When cobalt dichloride (CoCl2) (space group C2/m) is calculated with r²SCAN0 (remark: not the ground state), the highest spin moment of any atom is 2.724 μ_B. As measured, CoCl2 (rhombohedral, R-3m) has an ordered moment of 3.1 μB (for Co, neutron diffraction).

We ran PBE on SrNi2P2 (space group Immm) and found that its net spin moment is 0.00 μB per atom.

We ran HSE06@PBE on calcite LuBO3 (space group R-3c) and found that its calculated bandgap energy is 6.87 eV.

We ran TPSS on 15R-zinc(II) sulfide and found that its calculated bandgap energy is 2.24 eV. Experiment gives ZnS (β, F-43m) a band gap of 3.54 eV (300 K).

When ordered Hf0.25Zr0.75Se2 (space group Pmm2) is calculated with PBEsol, the volume per atom is 23.2 Å3/atom.

We ran PBE on Mn3IrN (space group Pm-3m) (remark: doubtful) and found that its volume per atom is 10.6 Å3/atom. When Mn3IrN (Pm-3m) is measured, the volume is 11.98 Å³/atom (diffraction).

When 1T-platinum diselenide (space group P-3m1) is calculated with LDA, the softest optical mode frequency at q = 0 (negative if unstable) is 169.9 cm^-1.

We ran PET-OMat-S (machine-learned potential) on Mg3Mn (space group Pm-3m) and found that its softest optical mode frequency at q = 0 (negative if unstable) is 157.2 cm^-1.